First-principles data

According to HSE03, CdMg4S5(100) (I-4m2, no. 119) (thickness t = 4.0 Å) has a computed minimum direct band gap of 3.715 eV.
According to HSE06@PBE, BPC2(110) (P2221, no. 17) (thickness t = 11.4 Å) has a computed minimum direct band gap of 0.816 eV.
At the GGA-PBEsol level, zinc blende SiGe(110) (film thickness: 3.9 Å, termination: H) shows a computed minimum direct band gap of 2.091 eV.
Measurements on bulk Rh2O3 (III, Pbca) find a band gap of 1.2 eV. At the DFT-LDA level, corundum-type Rh2O3(0001) (thickness t = 7.0 Å) shows a computed minimum direct band gap of 0.298 eV.
At the HSE level, Cd3SSeTe (Imm2, no. 44) shows a computed minimum direct band gap of 1.305 eV.
Experiment gives bulk GaLiS2 (orthorhombic Pna21) a band gap of 4.15 eV (single crystal, optical absorption). At the HSE06@PBE level, GaLiS2(100) (Pmn21, no. 31) (thickness t = 13.3 Å) shows a computed minimum direct band gap of 3.471 eV.
According to PBE+D4, Bi2O2Se(101) (I4/mmm, no. 139) (thickness t = 11.1 Å) has a computed minimum direct band gap of 1.499 eV.
In experiments on bulk TeO2 (alpha-TeO2 (paratellurite), P41212), the smallest direct gap is 3.79 eV (powder, diffuse reflectance spectroscopy). At the HSE06@PBE level, the (010) surface of gamma-TeO2 (P212121) (7.7 Å film) shows a computed minimum direct band gap of 4.457 eV.
According to HSE06@PBE, the (11-20) surface of CuPt-ordered GaAlAs2 (R3m) (6.0 Å film) has a computed minimum direct band gap of 1.101 eV.
At the GGA-PBEsol level, AlIn2AsSb2(11-20) (P3m1, no. 156) (thickness t = 9.0 Å) shows a computed minimum direct band gap of 0.961 eV.
According to GLLB-SC, Cd2SrAs2(10-11) (P-3m1, no. 164) (thickness t = 6.8 Å) has a computed minimum direct band gap of 1.667 eV.
According to GGA-PBE, the (11-20) surface of B2NP (P3m1) (7.2 Å film) has a computed minimum direct band gap of 1.252 eV.